[r2SCAN+rVV10] As1 Au1 S1 (P21/m): shear modulus μ = 18 GPa, elastic modulus = 47 GPa
[r2SCAN] In1 N2 Y1 (Pna21): shear modulus μ = 32 GPa, elastic modulus = 88 GPa
[r2SCAN] In1 S3 Sc1 (R3c): shear modulus μ = 33 GPa, elastic modulus = 87 GPa
[r2SCAN] C3 Hf2 Ti1 (P-3m1): shear modulus μ = 189 GPa, elastic modulus = 453 GPa
[r2SCAN+rVV10] Bi5 La4 Th1 (I4/m): shear modulus μ = 32 GPa, elastic modulus = 82 GPa
[r2SCAN] SrSn3 (R-3m): shear modulus μ = 14 GPa, elastic modulus = 36 GPa
[r2SCAN+U] Al2 Fe1 O4 (I41/amd): shear modulus μ = 86 GPa, elastic modulus = 227 GPa [experiment: Al2 Fe1 O4 (Fd-3m): shear modulus = 84.5 GPa (single crystal, MHz ultrasonics)]
[r2SCAN] H1 La4 N3 (R-3m): shear modulus μ = 41 GPa, elastic modulus = 107 GPa
[r2SCAN] Ca1 Cu2 O4 (I41/a): shear modulus μ = 60 GPa, elastic modulus = 156 GPa
[r2SCAN+rVV10] As4 Si3 (P-43m): shear modulus μ = 47 GPa, elastic modulus = 115 GPa
[r2SCAN] Ca1 Si3 Sr4 (I4/mcm): shear modulus μ = 26 GPa, elastic modulus = 63 GPa
[r2SCAN] SrTiGeO5 (P21/c): shear modulus μ = 48 GPa, elastic modulus = 126 GPa
[r2SCAN] Au10 Ga16 Na5 (P63/m): shear modulus μ = 30 GPa, elastic modulus = 80 GPa
[r2SCAN] O4 Rb2 Zn3 (C2/c): shear modulus μ = 31 GPa, elastic modulus = 80 GPa
[r2SCAN+rVV10] Cd1 Cu2 Se1 Sn1 Te3 (Cm): shear modulus μ = 21 GPa, elastic modulus = 55 GPa
[r2SCAN] Ir1 Mg3 O6 (R-3): shear modulus μ = 70 GPa, elastic modulus = 180 GPa
[r2SCAN+rVV10] B3 Li1 N6 Sr4 (Im-3m): shear modulus μ = 44 GPa, elastic modulus = 112 GPa
[r2SCAN] Cs1 N1 O3 (Pmmn): shear modulus μ = 10 GPa, elastic modulus = 26 GPa
[r2SCAN+U] O4 Sn1 Ti1 (P-421m): shear modulus μ = 108 GPa, elastic modulus = 277 GPa
[r2SCAN] Ni9 Tc7 (I4/mmm): shear modulus μ = 108 GPa, elastic modulus = 283 GPa
[r2SCAN] thortveitite-type Sc2Ge2O7 (C2/m): shear modulus μ = 61 GPa, elastic modulus = 161 GPa
[r2SCAN] Mg12 Y1 (I4/mmm): shear modulus μ = 32 GPa, elastic modulus = 75 GPa
[r2SCAN] Ba1 Gd2 S4 (Pnma): shear modulus μ = 32 GPa, elastic modulus = 82 GPa
[r2SCAN] CaMgF4 (P21/c): shear modulus μ = 21 GPa, elastic modulus = 58 GPa